Computed values

CuAgZnSiSTe3 in P1
functional: HSE
remark: without LO-TO splitting
highest-frequency Γ mode without LO–TO splitting: 445 1/cm

CdI2-type SiS2 in P-3m1, +0.5% uniaxial strain along [11-20]
functional: optB88-vdW
E(ε) − E(0): 0.235 meV per atom
uniaxial stress σ (positive in tension): 0.891 GPa

HfPSe in No. 71
functional: GGA-PBEsol
bulk modulus B0: 123 GPa

Na4Rb3CsSe2Te2 in No. 107
functional: r²SCAN
ε∞ (isotropic average): 3.751
polarization-averaged long-wavelength refractive index: 1.937
Δn (ne − no): -0.007

AlCuYCa in No. 216
functional: GGA-PBEsol
Debye temperature ΘD from the average sound velocity: 306.5 K

Cu2InGaSe3S in P1
functional: rMGGAC
direction-averaged hole mass mh (harmonic mean): 0.527 mₑ

Al4GaInSb6 in No. 156
functional: r²SCAN
direction-averaged hole mass mh (harmonic mean): 0.195 mₑ

Al3InSb2P2 in No. 156
functional: LDA
remark: without LO-TO splitting
highest-frequency Γ mode without LO–TO splitting: 432 1/cm

NiRuMo2 in No. 25
functional: GGA-PBEsol
intrinsic resistivity at 300 K: 29.8 μΩ·cm

Mg5ZnTe6 in P-31m, -2% uniaxial strain along [0001]
functional: GGA-PBEsol
remark: without LO-TO splitting
highest-frequency Γ mode without LO–TO splitting: 299 1/cm

CsZnAs in P63/mmc
functional: r²SCAN+D3(BJ)
formation energy: -0.56 eV per atom

Bi2Lu5LaO6 in No. 8
functional: r²SCAN
formation energy: -2.97 eV per atom

RuMn3 in No. 221
functional: PET-OMat-S (machine-learned potential)
cell volume per atom: 12.2 A^3/atom

ordered ZrS1.5Se0.5 in No. 156, in the unit cell of Mo2S3Se
functional: TASK
electronic density of states near the Fermi level (within about 0.2 eV): 0.342 states/eV per atom

Ba2ErPO6 in Fm-3m, +1.6% uniaxial strain along [110]
functional: GGA-PBEsol
cell volume per atom: 12.7 A^3/atom

ordered In0.5Al0.5P in No. 115, biaxially strained by -1.5% in the (100) plane
functional: GW (G₀W₀@HSE06)
theoretical smallest valence-to-conduction band gap at the same k-point: 2.227 eV
measured: In0.5Al0.5P (zincblende random alloy, F-43m): smallest direct gap 2.6 eV (film, low-temperature optical absorption)

Ge2BiSbTe5 in No. 8
functional: r²SCAN
formation energy: -0.07 eV per atom

FeC2N2S2 in No. 12, uniaxial strain ε = -1.5% along [100]
functional: HISS
remark: not the ground state
magnetization M: 0.57 μ_B/atom

TlCsI2 in No. 160
functional: WC
theoretical smallest valence-to-conduction band gap at the same k-point: 2.891 eV

Ga2Al2SrBaO8 in No. 147
functional: r²SCAN+D4
theoretical energy gap: 4.38 eV

Sn2AlFe4V in No. 166
functional: GGA-PBEsol
lowest ω_opt(Γ) (< 0 if imaginary): 122.2 1/cm

Sc2AlGaW2O12 in P-3
functional: LDA
remark: doubtful: it includes the strain energy of another functional's geometry
formation energy: -2.90 eV per atom

Sn2CaSb in No. 123
functional: r²SCAN
formation energy: -0.39 eV per atom

ZnCoHf in No. 63, uniaxial ε_[100] = +1.5%, ε⊥ = 0
functional: WC
electronic density of states near the Fermi level (within about 0.2 eV): 0.547 states/eV per atom

ZrTiNi2Ge4 in P4mm, at 5 GPa
functional: GGA-PBEsol
theoretical energy gap: 0.00 eV

GaCsPH in No. 156
functional: PET-MAD-S 1.6 (machine-learned potential)
remark: without LO-TO splitting
highest-frequency Γ mode without LO–TO splitting: 1646 1/cm

Mo4HfSc in No. 216, 10 GPa
functional: r²SCAN
a-axis lattice constant: 7.433 Å
crystal density: 9.821 g cm⁻³
mean nearest-neighbour (NN) spacing: 2.777 Å
shortest center-to-vertex distance in the Sc coordination polyhedron: 3.081 Å
distance from Sc to its farthest first-shell neighbor: 3.219 Å
volumetric strain: -4.756 %

CsNaLi2Te2 in P4mm
functional: PET-OMat-S (machine-learned potential)
lowest ω_opt(Γ) (< 0 if imaginary): 49.50 1/cm

C15 Cr2Nb, biaxially strained by +1% in the (001) plane
functional: HSE
remark: without LO-TO splitting
highest-frequency Γ mode without LO–TO splitting: 417 1/cm

HfSiO4 in No. 141, +2% (100) biaxial strain, out-of-plane dimension fixed
functional: OFR2
theoretical energy gap: 5.29 eV
measured: unstrained HfSiO4 (amorphous): band gap 6.0 eV

HOF in No. 19, 4 GPa
functional: rVV10
cell volume per atom: 8.0 A^3/atom

PdY in No. 63
functional: RPA@r²SCAN
remark: doubtful: it includes the strain energy of another functional's geometry
formation energy: -0.92 eV per atom
measured: PdY (phase not stated): formation enthalpy -0.984 eV/atom (298 K, high temperature calorimetry)